Formula; Symmetry; Case; Method; Average volume per atom [A^3/atom]; experiment
ordered In0.25Al0.75P0.25As0.75; Pm; -0.8% uniaxial strain along [001]; GFN1-xTB (tight binding); 22.5; -
CSi7; Cm; -; GFN1-xTB (tight binding); 18.9; -
ordered Hg0.5Zn0.5S0.5Se0.5; P3m1; -; MACE-MPA-0 (machine-learned potential); 25.2; -
Fe; I4/mmm; -; PBEsol; 10.2; Fe (Im-3m): volume 11.64 Å³/atom (10 K, diffraction)
Lu3CuS3Te2; P-62m; -; PBE; 36.4; -
HfSSe; P3m1; -; r2SCAN+rVV10; 23.7; -
Cd2Zn2S3Se; P3m1; +1.5% uniaxial strain along [0001]; PBE+D4; 23.2; -
Cu2AsBr; P3m1; -1.5% uniaxial strain along [11-20]; PBE; 21.1; -
InSc3O6; Cm; -; PBEsol; 12.2; -
LaSc5GaN7; Cm; -; PBEsol; 12.1; -
In3GaP4; R3m; -2.4% biaxial strain in the (0001) plane; CHGNet 0.3.0+D3(BJ) (machine-learned potential); 23.3; -
Al2PAs; R3m; +0.5% biaxial strain in the (0001) plane; r2SCAN; 21.9; -
CsLuC2O6; C2/c; +1% uniaxial strain along [100]; PET-OMat-S (machine-learned potential); 15.9; -
RbC8; P6/mmm; -2% uniaxial strain along [0001]; SevenNet-l3i5 (machine-learned potential); 13.8; -
KNbF3; Pm-3m; at 12 GPa; PBE; 14.3; -
ordered In0.5Al0.5P; P-4m2; -; MS2; 22.9; -
VReS2Se2; P3m1; -; PBE+D3(BJ); 17.4; -
CoCu; Pm-3m; -; PBEsol; 10.9; -
YCl; R-3m; -; rev-vdW-DF2; 27.5; -
MoN; P6_3/mmc; -; PET-MAD-S 1.6 (machine-learned potential); 10.0; MoN (P63mc): volume 10.01 Å³/atom (diffraction)
RuCoNiSi6; I4mm; at 6 GPa; SevenNet-0 (machine-learned potential); 13.3; -
TlInAsI; Fmmm; -; PET-OMat-S (machine-learned potential); 33.5; -
B2Se3; R-3c; -; rev-vdW-DF2; 21.1; -
AgTlTe; Pnma; +0.8% biaxial strain in the (001) plane; PET-OMAD-S (machine-learned potential); 27.0; unstrained AgTlTe (Pnma): volume 27.63 Å³/atom (diffraction)
Zr3Mn3Sn2; P-6m2; -; MACE-MPA-0 (machine-learned potential); 19.5; -
NbAg; Cmmm; -; PBEsol; 16.9; -
LiAu2; P-3m1; +1.2% biaxial strain in the (0001) plane; PBEsol; 16.0; -
VCuI2F; C2/m; at 3 GPa; PBEsol; 21.0; -
ordered PbS0.5Se0.5; P4/nmm; +1.5% biaxial strain in the (001) plane; PET-MAD-S 1.6 (machine-learned potential); 28.9; -
zeta-Nb2O5; -; -; PBEsol; 12.0; volume 11.91 Å³/atom (diffraction)
KLi6Sc; R-3m; -; PBE; 27.1; -
ordered Cd0.5Hg0.5Se0.5Te0.5; R3m; -; RPBE; 34.6; -